DFT results

compound & symmetry & method & volume [A^3/atom] & experiment \\
\hline
Sr2In3N2 & Immm & r²SCAN & 21.3 & - \\
WSb2F & No. 143 & r2SCAN+rVV10 & 22.4 & - \\
CoSe2 & No. 61 & r²SCAN & 17.2 & CoSe2 (Pa-3): volume 16.76 Å³/atom (diffraction) \\
ZrAsP & Pnma & r2SCAN+rVV10 & 17.8 & - \\
TiRu3B2 & No. 189 & r²SCAN & 11.3 & - \\
TmPtScO5 & No. 55 & r²SCAN & 11.5 & - \\
ZnGeSiO5 & R3 & r²SCAN & 11.2 & - \\
La2Mg3Ge3 & No. 194 & r²SCAN & 25.3 & - \\
NbPdS3 & No. 51 & r2SCAN+rVV10 & 19.3 & - \\
Ba2MgIrO6 & No. 225 & HSE06 & 13.1 & - \\
Sn3O2 & No. 4 & r2SCAN+rVV10 & 20.9 & - \\
YFe10Ge2 & I4/mmm & r²SCAN & 13.6 & - \\
YCu3Ge2 & No. 191 & r²SCAN & 15.9 & - \\
Na4NbO5 & C2/c & r²SCAN & 12.7 & - \\
CaSeO4 & No. 15 & r²SCAN & 11.0 & - \\
SrC3 & No. 12 & r2SCAN+rVV10 & 15.3 & - \\